Calculated properties

Task: estimate the DFT (LDA) result for SnZrO3 (P4mm, No. 99).
Answer: calculated band gap 1.3 eV

Q: What does PBE+D3(BJ) give for CuInCl4 (R-3m, No. 166)?
A: The calculated band gap is 0.5 eV.

Task: estimate the DFT (PBEsol) result for ordered In0.75Al0.25N (Cm, No. 8).
Answer: calculated band gap 0.4 eV

Q: What does DFT (PBE) give for Ta3Ga (Cmmm, No. 65) (on the lattice of V3Ga)?
A: The calculated band gap is 0.0 eV.

Task: estimate the GW (G0W0 from PBE) result for tetragonal lead titanate (P4mm, No. 99) (-1.6% uniaxial strain along [001]) (remark: doubtful: the step to a band edge, which was taken from another method's bands, may not hold here).
Answer: calculated band gap 3.8 eV

Task: estimate the DFT (PBE) result for Rb6Cl5Br (Cmmm, No. 65).
Answer: calculated band gap 4.6 eV

Q: What does hybrid DFT (HSE06) give for Y2TaAsO8 (Cm) (-1% biaxial strain in the (100) plane)?
A: The calculated band gap is 4.4 eV.

Q: What does hybrid DFT (HSE06) give for HfWO5 (I4mm)?
A: The calculated band gap is 3.0 eV.

Task: estimate the revTPSS result for GeSi2N4 (R3m, No. 160) (+1.5% uniaxial strain along [0001]).
Answer: calculated band gap 2.5 eV

Task: estimate the GW (G0W0 from PBE) result for 2H-copper aluminum oxide (P63/mmc, No. 194) (-2.4% biaxial strain in the (0001) plane).
Answer: calculated band gap 3.0 eV

Q: What does DFT (r2SCAN) give for CoCuSn2 (P-3m1) (-1% biaxial strain in the (11-20) plane)?
A: The calculated band gap is 0.0 eV.

Task: estimate the PBE0 result for B20 cobalt monosilicide.
Answer: calculated band gap 0.5 eV

Task: estimate the hybrid DFT (HSE06) result for ordered Hf0.5Ti0.5Se2 (Pc, No. 7) (on the lattice of HfTiS4) (remark: doubtful: the step to a band edge, which was taken from another method's bands, may not hold here).
Answer: calculated band gap 0.6 eV

Q: What does PBE+D3(BJ) give for Zr2SSe3 (P3m1)?
A: The calculated band gap is 0.2 eV.

Q: What does GW (G0W0 from PBE) give for ordered AlP0.5As0.5 (R3m, No. 160) (+3% uniaxial strain along [0001])?
A: The calculated band gap is 1.9 eV.

Q: What does PBE0 give for BaAg2SnSe4 (I222, No. 23) (-1.5% uniaxial strain along [001])?
A: The calculated band gap is 1.4 eV.
As measured, unstrained BaAg2SnSe4 (orthorhombic, I222) has a band gap of 1.42 eV.

Q: What does LAK give for lanthanum yttrium oxide (P3m1, No. 156) (+1.2% uniaxial strain along [1-100])?
A: The calculated band gap is 4.6 eV.

Task: estimate the GLLB-SC result for BiAlO3 (R32, No. 155).
Answer: calculated band gap 2.7 eV

Q: What does HSE06@PBE give for ordered GaSe0.5S0.5 (P-6m2, No. 187)?
A: The calculated band gap is 1.9 eV.

Q: What does DFT (PBE) give for beta-NbNO (-1.5% uniaxial strain along [001])?
A: The calculated band gap is 1.6 eV.
Measurements on NbNO (P21/c) find a band gap of 2.1 eV (film).

Task: estimate the DFT (PBE) result for Co3Ag2Cu (P3m1, No. 156) (+0.8% biaxial strain in the (0001) plane).
Answer: calculated band gap 0.0 eV

Q: What does mBJ give for nickel orthotellurate (R3, No. 146) (spins alternating (10-10) planes)?
A: The calculated band gap is 2.6 eV.
In experiments on Ni3TeO6 (R3), the band gap is 2.6 eV (single crystal, optical transmittance).

Q: What does WC give for ordered CoSi0.25Ge0.75 (Pm, No. 6)?
A: The calculated band gap is 0.0 eV.

Q: What does r2SCAN0+D4 give for NaNdS2 (R-3m, No. 166) (-0.5% biaxial strain in the (0001) plane)?
A: The calculated band gap is 4.1 eV.

Q: What does GW (G0W0 from PBE) give for ordered Si0.5Ge0.5 (R3m, No. 160) (+0.5% biaxial strain in the (0001) plane)?
A: The calculated band gap is 0.9 eV.
Experimentally, Si0.5Ge0.5 (alloy, amorphous) has an optical gap of 1.43 eV (film, hydrogenated a-Si,Ge:H, about 50 at.% Ge, magnetron sputtered, Tauc plot).

Task: estimate the DFT (PBE) result for WC-type molybdenum mononitride (P-6m2, No. 187) (+2% uniaxial strain along [1-100], other dimensions held).
Answer: calculated band gap 0.0 eV
As measured, unstrained MoN (phase not stated) has a band gap of 0 eV (a metal, no gap).

Task: estimate the DFT (LDA) result for SnGe2SeTe2 (P3m1, No. 156) (+1.5% biaxial strain in the (0001) plane, other dimensions held).
Answer: calculated band gap 0.4 eV

Q: What does HSE06@PBE give for bismuth telluride (R-3m, No. 166) (+1.5% biaxial strain in the (0001) plane, other dimensions held)?
A: The calculated band gap is 0.5 eV.
When unstrained Bi2Te3 (R-3m) is measured, the band gap is 0.15 eV (0 K).

Task: estimate the r2SCAN+rVV10 result for NbW3Se5Te3 (Cm) (+3% biaxial strain in the (100) plane).
Answer: calculated band gap 0.0 eV

Task: estimate the SCAN result for LaZrNO2 (I212121) (on the lattice of LaTiNO2).
Answer: calculated band gap 2.8 eV
In the lab, unstrained LaZrNO2 (Pnma) shows a band gap of 2.8 eV.

Task: estimate the PBE+D3(BJ) result for TaSnS2Se2 (P3m1, No. 156) (-0.8% biaxial strain in the (0001) plane).
Answer: calculated band gap 0.0 eV

Task: estimate the DFT (PBEsol) result for GaAl2N3 (Cm, No. 8) (+3% uniaxial strain along [100]).
Answer: calculated band gap 2.9 eV
Experimentally, GaAl2N3 (alloy, P63mc) has a band gap of 4.87 eV (film, optical transmittance and reflectance).